Crystal, Space group, Case, Method, Result, lab value
CaSi₃Ge, Fmm2, -, GGA-PBEsol, mean density of states in a window of roughly ±0.2 eV centred on E_F 0.347 states/eV per atom; unscreened plasma energy averaged over polarisation directions 6.605 eV; ρ × λ (directional average) 11.95 10⁻¹⁶ Ω m², -
PrIrPt, Imma, -, MS-PBEl, mean density of states in a window of roughly ±0.2 eV centred on E_F 0.990 states/eV per atom; spin polarization near the Fermi level 37.39 %; largest on-site spin moment 1.978 μ_B, -
MgGa2Se4, I-4, -, RS-DDH, calculated energy band gap 3.08 eV, "band gap 2.96 eV (defect chalcopyrite-like, tetragonal, powder, 300 K, UV-Vis-NIR diffuse reflectance)"
Rb₂AuAgSe₂, C2/m, -, GGA-PBEsol, calculated energy band gap 1.47 eV, -
TaPd₂Ni, P4/mmm, -1.2% (001) biaxial strain, DFT-LDA, calculated energy band gap 0.00 eV, -
Ge3Sb2SeTe5, R3m, -, HSE03, mean density of states in a window of roughly ±0.4 eV centred on E_F 0.247 states/eV per atom, -
FrRbK₂OI₂, I4mm, -, r2SCAN meta-GGA, D_calc 3.910 g/cm³; mean nearest-neighbour (NN) spacing 3.009 Å; length of lattice vector a 5.464 Å; lattice parameter c 18.68 Å, -
Pt₃Mg₂Cu, P3̄m1, -, MACE-MPA-0 (machine-learned potential), formation energy from the elements -0.44 eV per atom, -